compound	space group	system	method	remark	result	experiment
HfTaC2	P2/m	ordered variant in P2/m	PET-MAD-S 1.6 (machine-learned potential)	-	G_VRH 154.7 GPa; Young's modulus (Voigt–Reuss–Hill average) 381.1 GPa; highest Γ-point phonon frequency of the simulation cell 643.5 cm^-1; configurational energy (Pm ordering taken as zero) -1.907 meV/atom; VRH Poisson's ratio 0.232; polycrystalline longitudinal sound velocity 5.707 km/s	HfTaC2 (alloy, Fm-3m): Young's modulus = 523.8 GPa
Ta8CN7	Pm	+3% uniaxial strain along [100], other dimensions held	PET-MAD-S 1.6 (machine-learned potential)	-	E_strain 22.26 meV/atom; axial stress under uniaxial loading (tensile positive) 10.76 GPa	-
WMoSe4	P-6m2	-	r²SCAN+rVV10	-	computed band gap 1.0 eV	Mo0.5W0.5Se2 (monolayer, P63/mmc): optical gap = 1.63 eV (monolayer, 12 K, photoluminescence)
Ga2AlAs3	P3m1	-	MACE-MPA-0 (machine-learned potential)	-	mean atomic volume 24 Å^3/atom	-
TiPt2CoSi4	Pm	-	MACE-MPA-0 (machine-learned potential)	-	G_VRH 61.64 GPa; Young's modulus (Voigt–Reuss–Hill average) 164.4 GPa; VRH Poisson's ratio 0.333; polycrystalline longitudinal sound velocity 5.312 km/s; shear sound speed (polycrystalline) 2.656 km/s; Debye temperature from elastic constants 364.0 K	-
RuSe2	Pa-3	-	DFT (PBEsol)	-	formation energy per atom -0.5 eV atom⁻¹	formation enthalpy = -162.1 kJ/mol (298.15 K, static decomposition pressures)
K3NaAg8	P3m1	-	DFT (PBE)	-	mean atomic volume 24 Å^3/atom	-
NbReS2Se2	R3m	+3% biaxial strain in the (0001) plane, other dimensions held	LDA (VWN)	-	computed band gap 0.0 eV	-
Hf2Ti7	Amm2	-	DFT (PBE)	-	density of states within about 0.2 eV of the Fermi energy 0.932 states/eV per atom	-
LaYAl2O6	Pm	-	DFT (PBE)	doubtful	hole conductivity effective mass (directional harmonic mean) 1.841 m_e	-
InScAl2N4	P3m1	-	revPBE	-	computed minimum direct energy gap 1.707 eV	-
KZn4AsO3	P-6m2	-	MACE-MPA-0 (machine-learned potential)	-	bulk modulus B0 60 GPa	-
Ba3ZrTi2O9	Cmmm	+1.6% uniaxial strain along [100]	DFT (PBE)	-	computed minimum direct energy gap 2.125 eV	-
Lu3ZrP4	Pm-3m	-	DFT (PBE)	doubtful	density of states within about 0.2 eV of the Fermi energy 0.192 states/eV per atom	-
MoMn5Ir2	Amm2	-0.8% biaxial strain in the (010) plane	DFT (PBEsol)	-	maximum distance from Mn to its first-shell neighbors 2.785 Å; lattice strain perpendicular to the (010) planes 0.608 %	-
L12 Pt3Ge	Pm-3m	-	PET-OMAD-S (machine-learned potential)	-	G_VRH 62.02 GPa; Young's modulus (Voigt–Reuss–Hill average) 171.1 GPa; elastic tensor component C11 302.7 GPa; elastic tensor component C12 202.1 GPa; elastic tensor component C44 71.32 GPa; VRH Poisson's ratio 0.379	-
La3TiSc2O9	Cmmm	using the La3TiAl2O9 cell parameters	r2SCAN meta-GGA	-	nearest-neighbor distance averaged over all atoms 2.059 Å; mean distance between the scandium site and the 6 closest atoms 1.939 Å	-
Y2Sc2AlN5	Cm	-1.2% uniaxial strain along [100]	DFT (PBEsol)	-	maximum distance from Al to its first-shell neighbors 2.319 Å; mean lateral strain ε_lat 0.306 %	-
NbMoN2	P-3m1	-4.5% uniaxial strain along [0001]	DFT-LDA	-	density of states within about 0.2 eV of the Fermi energy 0.395 states/eV per atom; ⟨vF⟩ 5.880 10⁵ m/s	-
Ge4Si3C	Cm	ε_biax = -2.4% in the (001) plane	PET-MAD-S 1.6 (machine-learned potential)	-	E_strain 12.41 meV/atom; half-trace of the in-plane stress tensor (compression negative) -4.591 GPa	-
Hf2ZrCN	R3m	ε_biax = -1% in the (0001) plane	r2SCAN meta-GGA	-	lattice parameter a 3.241 Å; length of lattice vector c 23.90 Å; ρ 10.87 g/cm^3; nearest-neighbor distance averaged over all atoms 2.228 Å; distance from carbon to the closest atom in its first coordination shell 2.209 Å; maximum distance from C to its first-shell neighbors 2.363 Å	-
Sr3NbHf2O9	P4/mmm	-	SevenNet-l3i5 (machine-learned potential)	without LO-TO splitting	highest Γ-point phonon frequency 701 cm^-1	-
Al7GaN4P4	Pm	-	HSE06 hybrid DFT	doubtful: the step to a band edge, which was taken from another method's bands, may not hold here	computed minimum direct energy gap 0.429 eV	-
CsCl-type ScPt	-	-	DFT (PBEsol)	-	ρ 11.48 g/cm^3; nearest-neighbor distance averaged over all atoms 2.825 Å; lattice parameter a 3.263 Å; mean distance between the platinum site and the 8 closest atoms 2.825 Å	a = 3.27 Å (CsCl type)
ZrGeSi2O8	C2/m	ε_biax = +0.8% in the (001) plane	DFT (PBE)	-	average electron effective mass 0.91 m_e	-
ordered InSe0.5S0.5	P3m1	P3m1 chemical order, 33% hetero-pairs	PBE+D3(BJ)	-	configurational energy relative to the ordered P-6m2 structure containing 33% unlike pairs 0.005 meV/atom	-
HfSiO4	P-6m2	ε_biax = +2% in the (10-10) plane	WC	-	mean atomic volume 24 Å^3/atom	unstrained HfSiO4 (I41/amd): volume = 10.73 Å³/atom (diffraction)
α-cristobalite SiO2	P41212	ε_biax = +1.5% in the (001) plane	DFT (PBEsol)	-	lattice strain perpendicular to the (001) planes 0.619 %	-
CaTiB4C4	P4/m	ε_biax = -1% in the (001) plane	vdW-DF	-	computed band gap 0.0 eV	-
Hg5S2Se2Te	I-4m2	-	r2SCAN meta-GGA	-	mean atomic volume 29 Å^3/atom	-
SrCr2BiO6	R3	-	PBE+U	-	lattice parameter a 5.564 Å; length of lattice vector c 13.77 Å	-
In6BP5As2	I4mm	-	DFT (PBEsol)	-	mean atomic volume 20 Å^3/atom	-